First-principles data

DFT (r2SCAN) gives the (11-20) surface of TiNb2MoN4 in P-6m2 (7.3 Å film) a work function Φ of 3.63 eV.
PBE+D3(BJ) gives Cd substituting for Al (site 2 of 4) in Al4Se3S in P3m1 (1 in 16) a unit-cell edge length a of 3.724 Å, a c-axis lattice parameter of 15.89 Å, a mean dopant-site bond length (CN = 4) of 2.556 Å and a change in average atomic volume of -0.056 %.
DFT (LDA) predicts that a (001) surface slab of PbS (about 15 Å thick, with Zn for the outermost Pb) has a computed band gap of 0.00 eV.
HSE06@PBE predicts that a two-dimensional structure of As2Se3 in P2_1/c, no. 14 (1 layer) has an electron affinity χ of 3.51 eV.
hybrid DFT (HSE06) gives In_Sc in ScAlO3 in R32, no. 155 (1 in 8) a computed maximum bandgap in the neighbourhood of the Fermi energy of 6.401 eV and a computed highest occupied to lowest unoccupied eigenvalue gap of 6.401 eV.
DFT (LDA) gives the (11-20) surface plane of ordered Mg0.5Zn0.5O in P3m1, no. 156 (9.9 Å film) an electron affinity χ of 3.88 eV.
SevenNet-0 (machine-learned potential) gives the (010) surface of LaAu in Cmcm (11.4 Å film) a surface energy σ of 0.39 J/m^2.
Measurements on bulk PbS0.5Se0.5 (alloy, Fm-3m) find a band gap of 0.33 eV (300 K). hybrid DFT (HSE06) gives the (110) surface plane of ordered PbS0.5Se0.5 in P4mm, no. 99 (18.4 Å film) a computed smallest direct gap of 1.381 eV.